Calculated properties

crystal, symmetry, system, theory, remark, result, experiment
tetragonal Ag2CuGa2, I4mm, -, PBEsol, -, formation energy -0.02 eV/atom, -
tetragonal Fe2Ni9Pb, P4/mmm, keeping the Fe2Ni9Ge lattice, MACE-MPA-0 (machine-learned potential), -, shear modulus (Hill average) 101.1 GPa; Young's modulus (Hill average) 268.4 GPa; elastic constant C11 353.2 GPa; elastic constant C12 213.4 GPa; elastic constant C13 212.6 GPa; elastic constant C33 347.4 GPa, -
rhombohedral CdSc2SiO6, R3, -, MACE-MPA-0 (machine-learned potential), -, elastic constant C44 65.84 GPa; Poisson's ratio (Hill average) 0.298; longitudinal speed of sound in a polycrystal 7.270 km/s; transverse speed of sound in a polycrystal 3.901 km/s; elastic Debye temperature 582.3 K, -
orthorhombic HfRh5, Cmmm, at a pressure of 2 GPa, r2SCAN, -, lattice constant a 3.855 Å; lattice constant b 11.71 Å; lattice constant c 3.859 Å; density 13.21 g/cm³; mean distance to the nearest neighbour 2.699 Å; shortest distance from Hf to its first shell of neighbours 2.728 Å, -
tetragonal VCrPt6, P4/mmm, (001) in-plane biaxial strain of +1.5%, r2SCAN, doubtful, energy relative to the unstrained cell 7.000 meV/atom, -
beta-lead monoxide, Pbcm, "+3.6% biaxial strain parallel to (100), zero out-of-plane strain", rev-vdW-DF2, -, "energy relative to the unstrained cell 12.44 meV/atom; mean in-plane stress, positive in tension 2.800 GPa", -
stannite Cu2HgSnS4, -, (001) in-plane biaxial strain of -2%, N12-SX, -, theoretical band gap 0.85 eV, unstrained Cu2HgSnS4 (I-42m): optical gap 0.9 eV (at an unstated temperature)
AlB2-type ScB2, P6/mmm, -, r2SCAN, -, lattice constant a 3.147 Å; lattice constant c 3.533 Å; density 3.649 g/cm³; mean distance to the nearest neighbour 2.056 Å, "a = 3.148, c = 3.515 Å (298 K), density 3.67 g/cm³ (hexagonal)"
Pb2CdSnS4, R-3m, -, HSE06, -, volume 24.4 Å³/atom, -
hexagonal Zr6GaP2, P-62m, (0001) in-plane biaxial strain of +1.5%, r2SCAN, -, volume 19.7 Å³/atom, -
trigonal HgZn5Se4Te2, P31m, -, r²SCAN+D3(BJ), doubtful: it includes the strain energy of another functional's geometry, formation energy -0.63 eV/atom, -
tetragonal ZrIr2Co, P4/mmm, (100) in-plane biaxial strain of -3.6%, WC, -, mean Fermi velocity 4.051 10⁵ m/s, -
Sr2Ag4Si3, I-4m2, -, PET-OMat-S (machine-learned potential), -, shear modulus (Hill average) 25.43 GPa; Young's modulus (Hill average) 66.69 GPa; elastic constant C11 100.7 GPa; elastic constant C12 33.57 GPa; elastic constant C13 39.61 GPa; elastic constant C33 102.6 GPa, -
Co3PdNi4, C2/m, +2% biaxial strain in the (100) plane, AM05, -, theoretical band gap 0.00 eV, -
GeF4, C2/c, -, HSE06+D3, -, density 3.151 g/cm³; mean distance to the nearest neighbour 1.690 Å; β of the conventional cell 117.0 °; mean distance from the Ge site to its 4 nearest neighbours 1.690 Å, GeF4 (phase not stated): density 3.148 g/cm³ (78 K)
Lu2Cu2SrPbS6, Amm2, -, MACE-MPA-0 (machine-learned potential), -, lowest optical phonon at the zone centre (negative if imaginary) 14.15 cm⁻¹, -
orthorhombic VRh, Pmma, -, TPSS, doubtful: it includes the strain energy of another functional's geometry, formation energy -0.33 eV/atom, -
tetragonal WMn4, I4/m, -, MACE-MPA-0 (machine-learned potential), doubtful: it relaxed to a cell whose proportions differ from the given one's by over 8%, formation energy 0.06 eV/atom, -
hexagonal Sn2GePb, P-6m2, -, PBEsol, -, volume 33.1 Å³/atom, -
triclinic C7H9NO2S, P1, at a pressure of 3 GPa, SevenNet-0+D3(BJ) (machine-learned potential), -, volume 8.0 Å³/atom, "C7H9NO2S (P1) at ambient pressure: volume 10.14 Å³/atom (295 K, diffraction)"
trigonal MgZn5SeTe5, P3m1, -, PBEsol, -, volume 27.7 Å³/atom, -
hexagonal Be2Hf, P6/mmm, +1.5% axial strain in the [11-20] direction, r2SCAN, -, mean transverse strain -0.259 %, -
orthorhombic HfTi2C4, Immm, -, r2SCAN, without LO-TO splitting, highest zone-center phonon 784 cm-1, -
tetragonal K2MgCl2I2, I4/mmm, at a pressure of 1 GPa, G0W0+BSE, -, median energy of the optical transitions 8.572 eV, -